DFT results

compound & symmetry & case & method & remark & result & experiment \\
\hline
Rb2AuCl & Cmcm & +2.4% uniaxial strain along [010] & r2SCAN & - & strain energy 1.492 meV atom⁻¹; longitudinal stress in uniaxial tension (+) or compression (−) 0.525 GPa & - \\
rutile VO2 & - & - & SCAN+rVV10 & - & mean atomic volume 9.7 A^3/atom & volume = 9.77 Å³/atom (diffraction) \\
Mg3NbSbO8 & R3m & - & r2SCAN & - & average ε_∞ 3.394; direction-averaged n(0) 1.842 & - \\
AlB3N4 & P-4m2, #115 & - & r2SCAN & without LO-TO splitting & ω_max(Γ) 1183 cm-1 & - \\
NaTlS & P3m1, #156 & - & PET-OMat-S (machine-learned potential) & - & bulk modulus 8 GPa & - \\
ordered Al0.5In0.5Te & Cm, #8 & - & PET-OMat-S (machine-learned potential) & - & mean atomic volume 29.3 A^3/atom & - \\
epsilon1-Cu3Ge & Pmmn, #59 & - & PBEsol+D3(BJ) & - & density of states N(E) averaged over approximately E_F ± 0.2 eV 0.268 states/eV per atom & - \\
RbH2SI & Pmma, #51 & - & r2SCAN+D3(BJ)-ATM & - & mean atomic volume 32.1 A^3/atom & - \\
CdHg2ZnTe4 & P3m1, #156 & - & r2SCAN & doubtful: the gap is so narrow that the bands may be inverted & hole eff. mass (directional harmonic avg.) 0.072 m0 & - \\
β-Ga2Se3 & - & -0.8% equibiaxial strain in (001) & r2SCAN & - & length of lattice vector a 6.668 Å; unit-cell parameter b 11.72 Å; c 6.702 Å; calculated density 5.032 g/cm3; ⟨d_NN⟩ 2.382 Å; min. Ga–1NN distance 2.332 Å & Ga2Se3 (Cc): a = 6.661, b = 11.652, c = 6.649 Å (X-ray powder diffraction, on the paper's own axes) \\
BeZn3Te4 & P-43m & - & HSE06 & doubtful: it includes the strain energy of another functional's geometry & energy relative to the composition-weighted average of ZnTe and BeTe in their F-43m forms 15.02 meV atom⁻¹ & - \\
Sc2Cu2Zn & Immm, #71 & - & PBEsol & - & computed E_g 0.00 eV & - \\
VPd2Pt & P4/mmm, #123 & - & r2SCAN & - & E_f -0.37 eV atom⁻¹ & - \\
ordered Ga0.6Al0.4Sb & I-4m2, #119 & - & PBEsol & without LO-TO splitting & ω_max(Γ) 332 cm-1 & - \\
Ca2SeS2 & C2/m & - & r2SCAN & without LO-TO splitting & ω_max(Γ) 270 cm-1 & - \\
wurtzite GaAs & - & - & r2SCAN & - & mean atomic volume 22.7 A^3/atom & GaAs (F-43m): volume = 22.59 Å³/atom (diffraction) \\
TiAl7 & Fm-3m, #225 & - & EAM (force field) & - & longitudinal sound velocity v_l (polycrystalline) 5.671 km/s; polycrystalline transverse sound velocity 2.792 km/s; Θ_D (elastic) 364.0 K & - \\
NbZn & P21/m & on the lattice of MoZn & r2SCAN & - & ⟨d_NN⟩ 2.635 Å; avg. NN distance at the Nb site (14 neighbors) 2.865 Å & - \\
delafossite ScCuO2 & R-3m & +1.5% biaxial strain in the (11-20) plane & PBEsol+U & without LO-TO splitting & ω_max(Γ) 659 cm-1 & - \\
BSeF & Amm2 & on the lattice of BSF & PET-MAD-S 1.6+D3(BJ) (machine-learned potential) & without LO-TO splitting & ω_max(Γ) 1370 cm-1 & - \\
LuAl & Pm-3m, #221 & uniaxially strained by +0.8% along [001] & PBEsol & - & mean atomic volume 20.9 A^3/atom & - \\
BaTiN2 & I-42d & - & M05-2X & - & computed E_g (direct) 5.345 eV & - \\
Ag2HgGeSe4 & I-42m, #121 & - & PBEsol & without LO-TO splitting & ω_max(Γ) 259 cm-1 & - \\
Ca2NBr & R3m, #160 & - & PBEsol & - & arithmetic mean of the Voigt and Reuss shear moduli 33.75 GPa; E_VRH 84.99 GPa; elastic constant C11 122.5 GPa; elastic constant C12 38.83 GPa; elastic constant C13 22.48 GPa & - \\